According to LAK, Mg4SrGe3 [P4/mmm, No. 123] has a calculated electronic band gap of 0.00 eV. At the mBJ level, ordered In0.5Al0.5Sb [R3m, No. 160] (biaxial ε∥ = -1%, (0001) plane) shows an average electron effective mass of 0.08 m₀. At the HSE06 level, SnHf2 [I4/mmm, No. 139] shows a lowest optical-branch frequency at the BZ center (negative for an imaginary mode) of 143.9 cm^-1. According to PET-OMat-S (machine-learned potential), CuIrWNb [Pmm2, No. 25] has an E_form of -0.09 eV per atom. At the PBEsol level, Ni6CuW [P4/mmm, No. 123] shows a V/N of 11.0 Å3/atom. At the SCAN+rVV10 level, In4Pt3Pd [Im-3m, No. 229] shows a calculated electronic band gap of 0.00 eV. According to MACE-MPA-0 (machine-learned potential), SnCr2Ag2S6 [C2/c, No. 15] has a relative energy vs. the C2/m ordering with 67% heteroatomic pairs of -1.279 meV per atom. In experiments on C10H8I2N2Pt (C2/c) at ambient pressure, the volume is 13.24 Å³/atom (295 K, diffraction). At the r²SCAN+D3(BJ) level, C10H8I2N2Pt [C2/c] (at 2 GPa) shows a V/N of 11.5 Å3/atom.